{"compound": "ZrV2C", "space_group": "Cmcm", "method": "PET-OMat-S (machine-learned potential)", "formation energy per atom [eV per atom]": -0.33}
{"compound": "HfNb3AuIn", "space_group": "P1", "method": "HSE12s", "computed band gap E_g [eV]": 0.00}
{"compound": "NaBiSeTe", "space_group": "R3m", "method": "vdW-DF-C09", "average electron effective mass [m_e]": 0.15}
{"compound": "Ta2CrRh9", "space_group": "P-3m1", "method": "PET-OMat-S (machine-learned potential)", "formation energy per atom [eV per atom]": -0.43}
{"compound": "Tl2ICl", "space_group": "Amm2", "system": "+1% biaxial strain in the (001) plane", "method": "DFT-LDA", "ΔE vs. the undeformed cell [meV atom⁻¹]": 1.126, "average in-plane stress (tensile positive) [GPa]": 0.562}
{"compound": "MgMoRuIr", "space_group": "F-43m", "system": "lattice parameters set to MgTaRuIr values", "method": "PBEsol+SOC", "net magnetization [μB per atom]": 0.00}
{"compound": "BaMgSe2", "space_group": "Cm", "method": "DFT-LDA", "computed band gap E_g [eV]": 1.79}
{"compound": "Ca2Zn2OSe2F2", "space_group": "I4/mmm", "method": "r²SCAN", "remark": "without LO-TO splitting", "highest optical phonon frequency at Γ [cm⁻¹]": 501}
{"compound": "ScRhTe", "space_group": "F-43m", "method": "WC", "computed E_g (direct) [eV]": 0.379}
{"compound": "alpha-SrSiO3", "space_group": "C2/c", "method": "G0W0+BSE", "real part of the complex refractive index at 589 nm with excitonic effects": 1.682, "experiment": "refractive index 1.596 (at 656 nm, least principal value, immersion method)"}
{"compound": "BaSrPdMg", "space_group": "R3m", "method": "r²SCAN", "crystal density [g/cm³]": 3.829, "average nearest-neighbor distance [angstrom]": 3.063, "lattice parameter a [angstrom]": 4.623, "c-axis lattice parameter [angstrom]": 25.00, "mean distance d_avg of the 3 nearest atoms from the Mg site [angstrom]": 2.669}
{"compound": "Mg2Y", "space_group": "P6/mmm", "method": "HSE", "lowest optical-branch frequency at the BZ center (negative for an imaginary mode) [cm⁻¹]": 120.8}
{"compound": "MgLaNS", "space_group": "P4/mmm", "method": "GGA-PBEsol", "computed band gap E_g [eV]": 0.20}
{"compound": "FeCo2PdN", "space_group": "P4/mmm", "system": "[110]–[001] shear strain: +3.38%", "method": "MACE-MPA-0 (machine-learned potential)", "remark": "without LO-TO splitting", "highest optical phonon frequency at Γ [cm⁻¹]": 421}
{"compound": "Ba2SrNSb", "space_group": "P4/mmm", "method": "HISS+SOC", "computed E_g (direct) [eV]": 0.589, "direction-averaged hole mass m_h (harmonic mean) [m_e]": 0.279}
{"compound": "Hg2Zn4Se3Te3", "space_group": "P3m1", "method": "r²SCAN", "lowest optical-branch frequency at the BZ center (negative for an imaginary mode) [cm⁻¹]": 17.87}
{"compound": "Zr2TaCN", "space_group": "C2", "method": "GGA-PBEsol", "lowest optical-branch frequency at the BZ center (negative for an imaginary mode) [cm⁻¹]": 130.1, "electron-phonon coupling strength λ": 0.289, "electron mean free path (EMFP) at 300 K [nm]": 6.951}
{"compound": "Sc2SiGeTe6", "space_group": "R3", "method": "rVV10", "elastic constant C13 [GPa]": 13.37, "elastic constant C33 [GPa]": 33.72, "elastic constant C44 [GPa]": 10.67, "Hill-averaged Poisson ratio": 0.253}
{"compound": "B1 HfC", "system": "+0.5% axial strain in the [110] direction", "method": "GGA-PBEsol", "lowest optical-branch frequency at the BZ center (negative for an imaginary mode) [cm⁻¹]": 445.3, "electron-phonon coupling strength λ": 0.183, "electron mean free path (EMFP) at 300 K [nm]": 22.73}
{"compound": "LiCa2PSe", "space_group": "P4/mmm", "system": "(001)-plane biaxial strain: -3%", "method": "r²SCAN", "ΔE vs. the undeformed cell [meV atom⁻¹]": 20.97, "average in-plane stress (tensile positive) [GPa]": -4.569}
{"compound": "Mg2HgZn5S8", "space_group": "P3m1", "method": "HSE", "average volume per atom [Å³/atom]": 21.3}
{"compound": "Sc6Si2Te3Se", "space_group": "C2", "method": "GGA-PBEsol", "remark": "doubtful: it relaxed to a cell whose proportions differ from the given one's by over 8%", "DOS near E_F (about ±0.4 eV) [states/eV per atom]": 0.394, "G_VRH [GPa]": 45.95, "polycrystalline Young's modulus (Hill) [GPa]": 114.5, "largest normal-mode wavenumber at the simulation cell's Brillouin-zone center [cm⁻¹]": 350.2, "mixing enthalpy with respect to Immm Sc3SiSe2 and Immm Sc3SiTe2 [meV atom⁻¹]": 11.47, "Hill-averaged Poisson ratio": 0.246}
{"compound": "NbAl", "space_group": "Pnma", "method": "GGA-PBEsol", "average volume per atom [Å³/atom]": 16.5}
{"compound": "RbPtO6I", "space_group": "P312", "system": "(11-20)-plane biaxial strain: -0.8%", "method": "r²SCAN", "lowest optical-branch frequency at the BZ center (negative for an imaginary mode) [cm⁻¹]": 71.13, "⟨ε_∞⟩": 3.718, "orientationally averaged refractive index in the long-wavelength limit": 1.928}